Computed values

SrIr3B2 [P6/mmm] was studied in AM05+U, where its theoretical bandgap equals 0.00 eV.

Within TASK, ZnCdSSe [Pmm2] is found to have a theoretical minimum direct energy gap of 2.434 eV. Measurements on Cd0.5Zn0.5S0.5Se0.5 (wurtzite, P63mc) find a band gap of 2.43 eV (film, 300 K, optical transmission).

Within GGA-PBEsol, SiC [P3m1] (remark: without LO-TO splitting) is found to have a highest-frequency Γ mode without LO–TO splitting of 922 cm-1. In experiments on SiC (3-layer polytype, F-43m), the highest zone-centre phonon is 795 cm⁻¹ (Raman).

Au5Cu [P4/mmm] was studied in GGA-PBEsol, where its V/N equals 16.1 Å³/atom.

AlP [P-6m2] was studied in GGA-PBEsol, where its ΔEf equals -0.17 eV/atom. Experiment gives AlP (cubic, F-43m) a formation enthalpy of -164.4 kJ/mol (298 K).

Within r²SCAN+rVV10, Ba2SrMn2O8 [R-3m] ((0001) in-plane biaxial strain of +0.75%) is found to have a net magnetic moment μ of 0.31 μ_B/atom.

Within optPBE-vdW, Zn5Ag [P4/mmm] is found to have a V/N of 15.9 Å³/atom.

Within PET-OMAD-S (machine-learned potential), GaAl2N3 [C222] is found to have a modulus of rigidity (Hill average) of 109.1 GPa, an aggregate Young's modulus Y (VRH) of 274.9 GPa, a Poisson's ratio from the Hill-averaged bulk and shear moduli of 0.259, a Vickers hardness HV from an empirical formula of 16.48 GPa, a vL (polycrystal) of 8.886 km/s and an isotropic aggregate VS of 5.066 km/s.

Zn2Y2Cu2As3P [Cm] (-1% biaxial strain in the (001) plane) was studied in r²SCAN, where its lowest optical-branch frequency at the BZ center (negative for an imaginary mode) equals 69.71 cm-1.

Within GGA-PBEsol, Al5P2AsBi2 [C2] (remark: doubtful) is found to have a static dielectric constant ε0 of 14.4.

N [P42/mnm] (at 2 GPa) was studied in r²SCAN+D3(BJ), where its lowest optical-branch frequency at the BZ center (negative for an imaginary mode) equals 87.43 cm-1.

Zr2NiZn [P4/mmm] was studied in HSE06, where its theoretical bandgap equals 0.00 eV.